Computed values

compound; symmetry; case; functional; calculated band gap [eV]; experiment
BaSr2Nb3O9; P4/mmm, No. 123; -2.25% biaxial strain in the (001) plane; rev-vdW-DF2; 0.0; -
BIn2N3; P3m1, No. 156; -; HSE06@PBE; 1.3; -
Ca3Mn2O7; Cmcm, No. 63; -; B3LYP; 2.1; Ca3Mn2O7 (Cmc21): band gap = 1.29 eV (polycrystal, 295 K, diffuse reflectance)
ordered Ge1.5Si1.5N4; Imm2, No. 44; +1.5% biaxial strain in the (001) plane; PBE+D3; 2.2; -
defect chalcopyrite CdGa2Te4; I-4; +3.6% biaxial strain in the (001) plane; HSE06 hybrid DFT; 1.9; -
Zr2Nb3N5; R-3m, No. 166; -; revPBE; 0.0; -
Pt4SSe4Te3; P3m1, No. 156; +1.5% biaxial strain in the (0001) plane, other dimensions held; DFT (PBE); 0.0; -
Na2AuP; Cmcm, No. 63; +1% uniaxial strain along [001], other dimensions held; mBJ; 1.2; -